Calculated properties

When Sn<sub>5</sub>SeTe<sub>4</sub> [R-3m, rhombohedral] is calculated with MACE-MPA-0 (machine-learned potential), the V/N is 32 Å³/atom.
We ran EAM (force field) on Ni<sub>2</sub>Cu<sub>3</sub>Al<sub>3</sub> [P-6m2, hexagonal] and found that its lowest zone-center optical phonon frequency (negative if imaginary) is -66.67 cm^-1.
When 1T-platinum diselenide (uniaxial strain ∥ [0001]: +2%) is calculated with rev-vdW-DF2, the V/N is 21 Å³/atom. Experiment gives unstrained PtSe2 (P-3m1) a volume of 20.18 Å³/atom (diffraction).
We ran MS2 on HfMn<sub>6</sub>Sn<sub>6</sub> [P6/mmm, hexagonal] (AFM, alternating (10-11) planes) (remark: doubtful: it includes the strain energy of another functional's geometry) and found that its energy referenced to the solution from a ferromagnetic initial guess is 167.6 meV per Mn atom.
We ran PBEsol on Li<sub>2</sub>TaNbO<sub>6</sub> [R3, rhombohedral] (uniaxial strain ∥ [11-20]: -1.5%) and found that its V/N is 10 Å³/atom.
We ran MACE-MPA-0+D3(BJ) (machine-learned potential) on cubic perovskite yttrium orthoaluminate [Pm-3m, cubic] and found that its heat of formation is -3.5 eV atom⁻¹. In the lab, YAlO3 (perovskite, Pnma) shows a formation enthalpy of -1813.4 kJ/mol (298 K).
We ran PET-OMAD-S (machine-learned potential) on B1 scandium nitride and found that its Hill shear modulus is 162.2 GPa, its Young's modulus E in the Hill approximation is 379.6 GPa, its elastic stiffness c11 is 404.2 GPa, its elastic stiffness c12 is 85.39 GPa, its elastic stiffness c44 is 164.2 GPa and its ν<sub>VRH</sub> is 0.170.
When pyrochlore Lu2Zr2O7 [Fd-3m] is calculated with PBEsol, the density is 7.696 g/cm³, the average nearest-neighbour interatomic distance is 2.119 angstrom, the a-axis lattice constant is 10.36 angstrom and the average distance from the Zr site to its 6 nearest neighbors is 2.072 angstrom.
We ran SevenNet-0 (machine-learned potential) on Sc<sub>3</sub>GaO<sub>6</sub> [R-3, rhombohedral] and found that its E − E(R3 ordering) is -7.211 meV per atom.
We ran PBE on Zn<sub>2</sub>STe [P-4m2, tetragonal] (biaxially strained by -1% in the (001) plane) (remark: without LO-TO splitting) and found that its highest optical phonon frequency at Γ is 253 cm^-1.
When Ge<sub>9</sub>Si [I-4m2, tetragonal] (biaxially strained by +2.4% in the (001) plane) is calculated with HSE06, the computed minimum direct band gap is 0.527 eV.
We ran PBE+D3(BJ) on Mo<sub>3</sub>WS<sub>8</sub> [Imm2, orthorhombic] (biaxially strained by +0.5% in the (010) plane) (remark: doubtful) and found that its CBM effective mass is 0.60 mₑ.
We ran LDA on w-boron nitride [P6<sub>3</sub>mc, hexagonal] and found that its elastic stiffness c33 is 1082 GPa, its elastic stiffness c44 is 347.7 GPa, its ν<sub>VRH</sub> is 0.117, its H<sub>V</sub> (empirical estimate) is 61.20 GPa, its polycrystalline P-wave velocity is 16.17 km/s and its polycrystalline shear wave velocity is 10.65 km/s. Experiment gives it a Knoop hardness of 3400 kgf/mm² (wurtzite), a longitudinal speed of sound of 16000 m/s (wurtzite, orientational average, inelastic X-ray scattering) and a transverse speed of sound of 11450 m/s (wurtzite, orientational average, inelastic X-ray scattering). Experiment gives BN (cubic, F-43m) a Poisson's ratio of 0.121 (298 K, isotropic aggregate average from single-crystal elastic constants).
We ran PBEsol on CdZn<sub>2</sub>Te<sub>3</sub> [P6<sub>3</sub>mc, hexagonal] and found that its CBM effective mass is 0.07 mₑ.
When Cu<sub>2</sub>CdO<sub>4</sub> [I4<sub>1</sub>/amd, tetragonal] is calculated with LDA, the density is 6.210 g/cm³, the average nearest-neighbour interatomic distance is 1.869 angstrom, the a-axis lattice constant is 5.429 angstrom, the c is 11.01 angstrom and the average distance from the Cd site to its 4 nearest neighbors is 2.153 angstrom.
We ran PBEsol on ScAl<sub>3</sub>C<sub>3</sub> [P6<sub>3</sub>/mmc, hexagonal] (biaxially strained by +2.25% in the (0001) plane) and found that its computed band-gap energy is 0.0 eV.
When NbAlN [P4/nmm] is calculated with optB86b-vdW (remark: doubtful: it includes the strain energy of another functional's geometry), the heat of formation is -0.7 eV atom⁻¹.
We ran HSE06@PBE on LaYO3 [P3m1] and found that its computed band-gap energy is 5.9 eV.
We ran rev-vdW-DF2 on Hf<sub>2</sub>Zr<sub>2</sub>NbN<sub>5</sub> [R3m, rhombohedral] (biaxially strained by -4.5% in the (0001) plane) and found that its near-Fermi-level density of states (DOS, window half-width ≈ 0.2 eV) is 0.308 states/eV per atom.
When a sheet of TlGaTe2 is calculated with PBE+SOC, the computed band-gap energy is 0.5 eV.
We ran HSE06 on AuFeOSe [Cmme, orthorhombic] and found that its computed band-gap energy is 0.0 eV.
We ran PBE+D3(BJ) on hafnium tetrachloride [P2/c, monoclinic] and found that its V/N is 27 Å³/atom. Measurements on HfCl4 (P2/c) find a volume of 27.35 Å³/atom (diffraction).
We ran PET-MAD-S 1.6 (machine-learned potential) on Ti<sub>5</sub>Nb [Pmmm, orthorhombic] (biaxially strained by +1.2% in the (010) plane) and found that its V/N is 18 Å³/atom.
When diamond (carbon) (biaxially strained by +1% in the (001) plane) is calculated with CHGNet 0.3.0 (machine-learned potential), the V/N is 6 Å³/atom. As measured, unstrained C (Fd-3m) has a volume of 5.67 Å³/atom (313 K, diffraction).
When a 2D slab of gallium telluride (in the GaSe lattice) is calculated with PBEsol, the CBM effective mass is 0.27 mₑ.
When Nb<sub>2</sub>AsP [Imm2, orthorhombic] is calculated with PBE, the near-Fermi-level density of states (DOS, window half-width ≈ 0.2 eV) is 0.189 states/eV per atom.
We ran EAM (force field) on Co<sub>2</sub>CuAl<sub>3</sub> [C2/m, monoclinic] (biaxially strained by -2.4% in the (001) plane) (remark: doubtful: it relaxed to a cell whose proportions differ from the given one's by over 8%) and found that its V/N is 13 Å³/atom.
We ran PET-OMat-S (machine-learned potential) on Ag<sub>2</sub>PbSnS<sub>4</sub> [C2/m, monoclinic] and found that its lowest zone-center optical phonon frequency (negative if imaginary) is 57.21 cm^-1.
We ran PET-OMAD-S (machine-learned potential) on Ti<sub>2</sub>SiGe [Pmmm, orthorhombic] and found that its Hill shear modulus is 37.61 GPa and its Young's modulus E in the Hill approximation is 102.7 GPa.
When InGaAlP<sub>3</sub> [Cm, monoclinic] (ordered Cm structure with 71% unlike-atom pairs) is calculated with PBE, the V/N is 23 Å³/atom.
When Al2PAs [P3m1] (+3.6% biaxial strain in the (0001) plane) is calculated with PBE, the V/N is 23 Å³/atom.
When MoReS<sub>2</sub>Se<sub>2</sub> [P3m1, trigonal] is calculated with r2SCAN, the near-Fermi-level density of states (DOS, window half-width ≈ 0.2 eV) is 0.472 states/eV per atom.